DFT results

D022 TaAl3, In substitutional on Al (site 2 of 2), 1 in every 27 substituted
functional: r2SCAN+SOC
N(E) within ~0.4 eV of EF: 0.167 states/eV per atom

Ta3RuSe8 (Cm), Sb substitutional on Se (site 3 of 4), 1 in every 16 substituted
functional: r²SCAN
remark: doubtful: the cells may differ in a second way, such as a distortion that only some of them made, so their differences needn't come from the stated change
N(E) within ~0.4 eV of EF: 0.397 states/eV per atom

BaBF5(100) (Pmn21), 9.9 Å thick film
functional: GGA-PBEsol
calculated Eg: 6.70 eV

Sn6GeO8 (P63mc), neutral O vacancy (site 4 of 4), vs. pure elements, 30 atoms/cell
functional: DFT-LDA
remark: doubtful: it includes the strain energy of another functional's geometry
E_f: 3.81 eV

Cd7HgS2Se6 (P3m1), neutral Hg-on-S antisite (next to 3 Cd and 1 Hg), 32-site supercell
functional: WC
total magnetization of the cell: 0.000 μB
maximum local spin moment: 0.000 μB

Ga5P2Sb3(11-20) (R3m), 4.1 Å thick film
functional: GGA-PBEsol
calculated Eg: 1.28 eV
lab value: GaP0.40Sb0.60 (alloy, zinc blende, F-43m): band gap = 1.04 eV (film, 300 K, spectroscopic ellipsometry)

La3Pt9ZnB2 (P-3m1)
functional: r²SCAN
N(E) within ~0.4 eV of EF: 0.219 states/eV per atom

AlNbCN (P3m1)
functional: PET-MAD-S 1.6 (machine-learned potential)
atomic volume: 12.6 Å³ per atom

delafossite AgInO2 (R-3m)
functional: HSE
calculated minimum direct band gap: 2.523 eV
lab value: smallest direct gap = 3.0 eV (3-layer polytype, powder, diffuse reflectance)

stannite Cu2ZnSiTe4 (I-42m), Bi substitutional on Te, 1 in every 16 substituted
functional: HSE
remark: doubtful: it includes the strain energy of another functional's geometry
substitution energy: 1.57 eV

AgAu5O4 (C2/m)
functional: r²SCAN
average distance from Ag to its 2 nearest neighbors: 2.093 Å
average distance from Au to its 2 nearest neighbors: 2.018 Å

Ti2Ni5Pd (I4/mmm)
functional: r²SCAN
formation energy from the elements: -0.45 eV per atom